Simulation summary

Ga₆NP₅ (space group C222) by PBE → lattice parameter along the a axis 5.356 Å, unit-cell parameter b 15.96 Å, unit-cell edge length c 5.352 Å, density 4.262 g/cm^3, average nearest-neighbour interatomic distance 2.236 Å, d_min(P–first shell) 2.339 Å
CrVO4-type FePO₄ by PBE → lattice parameter along the a axis 5.307 Å, unit-cell parameter b 7.921 Å, unit-cell edge length c 6.452 Å, density 3.694 g/cm^3, average nearest-neighbour interatomic distance 1.610 Å, d_min(O–first shell) 1.535 Å [experiment: a = 5.231, b = 7.774, c = 6.333 Å (neutron powder diffraction, on the paper's own axes), density 3.84 g/cm³ (FePO4-II (high-pressure phase))]
CoNi₃Ge₂Si₂ (space group Pm), +1.6% (010) biaxial strain by PBE → lattice parameter along the a axis 5.452 Å, unit-cell parameter b 3.203 Å, unit-cell edge length c 5.917 Å, density 7.013 g/cm^3, average nearest-neighbour interatomic distance 2.323 Å, d_min(Si–first shell) 2.277 Å
MgH₂MoO₅ (space group P1̄), under uniaxial strain of +1% in the [001] direction by PBE → lattice parameter along the a axis 5.737 Å, unit-cell parameter b 5.852 Å, unit-cell edge length c 7.068 Å, density 3.031 g/cm^3, average nearest-neighbour interatomic distance 1.544 Å, d_min(Mg–first shell) 2.078 Å [experiment: MgH2MoO5 (P-1): a = 5.662, b = 5.861, c = 6.869 Å (diffraction, on the paper's own axes)]
Hf₃Se₄Te₂ (space group C2/m), under 1.5 GPa by PBE → lattice parameter along the a axis 6.584 Å, unit-cell parameter b 11.40 Å, unit-cell edge length c 6.523 Å, density 7.507 g/cm^3, average nearest-neighbour interatomic distance 2.715 Å, Hf-site bond length averaged over the 6 nearest neighbours 2.747 Å
NiZnInSb (space group P3m1), +1.5% biaxial strain in the (0001) plane by PBE → lattice parameter along the a axis 4.306 Å, unit-cell edge length c 5.039 Å, density 7.402 g/cm^3, average nearest-neighbour interatomic distance 2.605 Å, d_min(In–first shell) 2.701 Å, first-shell In bond distance (max.) 2.885 Å
low cristobalite (SiO₂) by PBEsol → lattice parameter along the a axis 5.046 Å, unit-cell edge length c 7.036 Å, density 2.228 g/cm^3, average nearest-neighbour interatomic distance 1.620 Å, d_min(Si–first shell) 1.620 Å, first-shell Si bond distance (max.) 1.620 Å [experiment: a = 4.97, c = 6.93 Å (α-cristobalite, 298 K), density 2.26 g/cm³ (cristobalite, X-ray density, phase in fly ash sintered at 1200 C, X-ray diffraction)]
Cr₂O₅ (space group Pmmn) by rev-vdW-DF2 (remark: doubtful) → lattice parameter along the a axis 3.551 Å, unit-cell parameter b 11.05 Å, unit-cell edge length c 4.558 Å, density 3.418 g/cm^3, average nearest-neighbour interatomic distance 1.683 Å
CdZnO2 (space group Pmc21) by PBE → lattice parameter along the a axis 3.440 Å, unit-cell parameter b 6.072 Å, unit-cell edge length c 5.580 Å, density 5.979 g/cm^3, average nearest-neighbour interatomic distance 2.057 Å, shortest distance between cadmium and a neighbouring atom 2.214 Å
TiSnSSe3, sheet, +2% uniaxial strain along a shortest lattice vector by r2SCAN → lattice parameter along the a axis 3.721 Å, unit-cell parameter b 6.435 Å, average nearest-neighbour interatomic distance 2.544 Å, z_max − z_min of the atomic positions 3.091 Å, d_min(S–first shell) 2.393 Å, first-shell S bond distance (max.) 2.612 Å
Zr₂AlC MAX phase, -2% (0001) biaxial strain by r2SCAN → lattice parameter along the a axis 3.252 Å, unit-cell edge length c 14.75 Å, density 5.442 g/cm^3, average nearest-neighbour interatomic distance 2.468 Å, d_min(Zr–first shell) 2.273 Å, first-shell Zr bond distance (max.) 2.273 Å [experiment: unstrained Zr2AlC (P63/mmc): a = 3.323, c = 14.57 Å (powder XRD), density 5.3 g/cm³ (theoretical density from lattice parameters)]
Na2TaNbO6 (space group R3) by PBE → lattice parameter along the a axis 5.376 Å, unit-cell edge length c 15.88 Å, density 5.212 g/cm^3, average nearest-neighbour interatomic distance 2.006 Å, d_min(Nb–first shell) 1.910 Å, first-shell Nb bond distance (max.) 2.130 Å
ordered Ba₀.₅Sr₀.₅VO₃ (space group P6₃/mmc) by PBE+U → lattice parameter along the a axis 5.709 Å, unit-cell edge length c 9.250 Å
MnFe₂Ni₃ (space group Pmmm) by PBEsol → lattice parameter along the a axis 2.456 Å, unit-cell parameter b 3.542 Å, unit-cell edge length c 7.391 Å, density 8.849 g/cm^3, average nearest-neighbour interatomic distance 2.451 Å, d_min(Ni–first shell) 2.456 Å
rhombohedral AgBiSe2 (space group R-3m), +1.2% uniaxial strain along [11-20] by PBEsol → lattice parameter along the a axis 4.136 Å, unit-cell edge length c 19.16 Å, density 8.271 g/cm^3, average nearest-neighbour interatomic distance 2.835 Å, d_min(Se–first shell) 2.797 Å, first-shell Se bond distance (max.) 2.955 Å [experiment: unstrained AgBiSe2 (R-3m): a = 4.165, c = 19.793 Å (diffraction); unstrained AgBiSe2 (room-temperature phase, hexagonal, P-3m1): density 7.94 g/cm³ (298 K, X-ray)]
alpha-Zr (space group P63/mmc) by PBEsol → lattice parameter along the a axis 3.178 Å, unit-cell edge length c 5.116 Å, density 6.771 g/cm^3, average nearest-neighbour interatomic distance 3.148 Å [experiment: a = 3.23, c = 5.15 Å (cph), density 6.5 g/cm³ (α)]